Sn2GeSi9 (P3m1) (+2.4% uniaxial strain along [0001]) was studied in r2SCAN meta-GGA, where its volume equals 22.9 Å³ per atom.
Within PET-MAD-S 1.6 (machine-learned potential), TaPt5 (Cmmm) (P = 2 GPa) is found to have a volume of 15.4 Å³ per atom.
Experiment gives unstrained HfN (Fm-3m) a volume of 11.53 Å³/atom (diffraction). rock-salt HfN (Fm-3m) (-2.4% uniaxial strain along [111]) was studied in DFT (PBEsol), where its volume equals 11.2 Å³ per atom.
Mg2ZnCd3Se3Te3 (Cm) was studied in HSE06 hybrid DFT, where its volume equals 30.2 Å³ per atom.
HfZrSi (P4/nmm) was studied in r²SCAN+rVV10, where its volume equals 19.0 Å³ per atom.
PH2F3 (Cmcm) (P = 1.5 GPa) was studied in rVV10, where its volume equals 10.4 Å³ per atom.
Within r2SCAN meta-GGA, AgAu5Sn2 (I4/mmm) is found to have a volume of 19.0 Å³ per atom.
Within r2SCAN meta-GGA, Cs2RbTlCl4 (I4/mmm) (-1% uniaxial strain along [001]) is found to have a volume of 38.7 Å³ per atom.
NiCuAs2 (P-3m1) was studied in DFT-LDA, where its volume equals 14.4 Å³ per atom.
ordered In0.6Al0.4P0.4As0.6 (R3m) (+1% (0001) biaxial strain) was studied in DFT-LDA, where its volume equals 24.7 Å³ per atom.
CdI2-type HfSe2 was studied in PET-MAD-S 1.6+D3(BJ) (machine-learned potential), where its volume equals 25.1 Å³ per atom.
InGa5Te3Se3 (Cm) (+1% uniaxial strain along [010]) was studied in rVV10, where its volume equals 29.4 Å³ per atom.
Hf2TaN3 (Immm) was studied in PET-MAD-S 1.6 (machine-learned potential), where its volume equals 11.3 Å³ per atom.
Within PET-OMat-S (machine-learned potential), ordered KNa0.5Rb0.5AgBi (Pm) is found to have a volume of 36.3 Å³ per atom.
Within SevenNet-l3i5+D3(BJ) (machine-learned potential), MgSeO4 (I-4) (-1.5% (001) biaxial strain) is found to have a volume of 18.0 Å³ per atom.
InGa2TeSe2 (P3m1) was studied in rVV10, where its volume equals 29.3 Å³ per atom.
CsRbTeF6 (P3) (-0.5% biaxial strain in the (0001) plane) was studied in vdW-DF3-opt1 (remark: doubtful: it relaxed to a cell whose proportions differ from the given one's by over 8%), where its volume equals 18.3 Å³ per atom.
Within DFT (PBEsol), BaRu (P63/mmc) is found to have a volume of 28.5 Å³ per atom.
LuScAu2O6 (P2/m) (+4.5% (100) biaxial strain) was studied in DFT (PBEsol), where its volume equals 14.2 Å³ per atom.
Within r²SCAN+D3(BJ), TiMoS3Se (P3m1) is found to have a volume of 19.1 Å³ per atom.
NiCu5 (P2/m) was studied in r2SCAN meta-GGA, where its volume equals 11.2 Å³ per atom.
Within DFT (PBEsol), LuGa3SiGe3O14 (C2/m) is found to have a volume of 9.8 Å³ per atom.
AuRhIn2 (P4/mmm) was studied in SevenNet-0 (machine-learned potential), where its volume equals 18.7 Å³ per atom.
Within DFT (PBEsol), CdAl4As4Te (R3m) is found to have a volume of 24.7 Å³ per atom.
Within BEEF-vdW, Fe3MnB2 (Fmm2) (remark: doubtful) is found to have a volume of 9.1 Å³ per atom.
Ba2CaZn3O3S3 (R3) (-1.5% (0001) biaxial strain) was studied in MS1, where its volume equals 19.8 Å³ per atom.
Within DFT (PBEsol), TiSn3S6Se2 (R-3m) is found to have a volume of 23.2 Å³ per atom.
GaAl2N3 (P-3m1) (at 4 GPa) was studied in SevenNet-0 (machine-learned potential), where its volume equals 8.5 Å³ per atom.
Within DFT-LDA, MoPt (Pmma) is found to have a volume of 14.7 Å³ per atom.
Within r2SCAN meta-GGA, TiV3C4 (Pmm2) is found to have a volume of 11.7 Å³ per atom.
Within N12, Zr2Zn3Ge (Pmm2) is found to have a volume of 16.7 Å³ per atom.
LaAg4In (Cmmm) was studied in SOGGA, where its volume equals 20.9 Å³ per atom.